First-principles data

LiCuMgCrO4 [P2/m]
functional: r²SCAN+U
G: 105 GPa
E: 262 GPa

ferrous orthotitanate (Fe2TiO4) [P2/c]
functional: r²SCAN+U
average volume per atom: 11 Å^3/atom
experiment: Fe2TiO4 (Fd-3m): volume = 11.14 Å³/atom (diffraction)

ordered W0.5Mo0.5S4 [P1]
functional: r²SCAN+D4
magnetic moment: 0.0 Bohr magnetons per atom

delafossite CuFeO2 [R-3m]
functional: r²SCAN+U+rVV10
formation energy from the elements: -1.3 eV/atom
experiment: formation enthalpy = -512.9 kJ/mol (298 K, Kubaschewski's thermochemical tables)

ScAgSb2 [P4/nmm]
functional: r²SCAN+rVV10
mass density: 7.33 g cm⁻³
energy of cohesion: 3.76 eV/atom
density of states at the Fermi level: 0.292 per eV per atom

GeSiS4 [I-4], (100) surface
functional: r2SCAN
E_vac − E_VBM: 6.3 eV

Nb4O5 [P4_2/nmc], (2 0 1) surface
functional: r2SCAN
E_vac − E_VBM: 3.9 eV

Na2BeS2 [Ibam]
functional: AFQMC on cohesion (with the RPA's size correction)
auxiliary-field QMC cohesive energy E_coh: 3.68 eV/atom
fraction of the cohesive energy due to electron correlation: 30 %

Y4B [Cmcm]
functional: r2SCAN
remark: the magnetic order is undecided
maximum on-site magnetic moment: 0.41 μB
saturation magnetisation μ_0M_s: 0.00 T
abs(P(EF)): 0.00 %
energy of the lowest non-ferromagnetic order relative to the ferromagnetic state: 0.0 meV per magnetic atom

ScTi4P5 [P-3m1]
functional: r²SCAN+rVV10
magnetic moment: 0.0 Bohr magnetons per atom

RuRhInSb4 [P4mm]
functional: r²SCAN+rVV10
magnetic moment: 0.0 Bohr magnetons per atom

Ba3Sr6La6Al6Re4O35 [Immm]
functional: r2SCAN
G: 95 GPa
E: 239 GPa